DFT results

DFT (r2SCAN) predicts that CsGaO2 [Fd-3m] (external pressure of 5 GPa) has a calculated smallest direct gap of 4.221 eV.

PW91 gives an isolated sheet of GaS (uniaxial strain εyy = +1.6%, y in-plane and ⊥ shortest lattice vector) a calculated smallest direct gap of 2.324 eV.

DFT-PBE gives Pb2ZrSnO6 [P4mm] a calculated smallest direct gap of 2.546 eV.

GFN1-xTB (tight binding) predicts that SnGe9Si6 [P3m1] (+0.5% uniaxial strain along [0001]) (remark: doubtful: the gap is so narrow that the bands may be crossed or inverted) has a calculated smallest direct gap of 0.195 eV.

PBE0+D4 predicts that CuSbCl4 [P2/m] has a calculated smallest direct gap of 2.868 eV.

HSE06@PBE gives InAlSeTe [P3m1] (+1.6% biaxial strain in the (0001) plane) a calculated smallest direct gap of 0.833 eV.

HSE06@PBE predicts that PbZn5SeTe5 [P3m1] has a calculated smallest direct gap of 0.969 eV.

vdW-DF-cx predicts that GeBi4Te7 [P-3m1] has a calculated smallest direct gap of 0.444 eV. As measured, GeBi4Te7 (P-3m1) has a band gap of 0.21 eV (powder, temperature dependence of resistivity in the intrinsic region).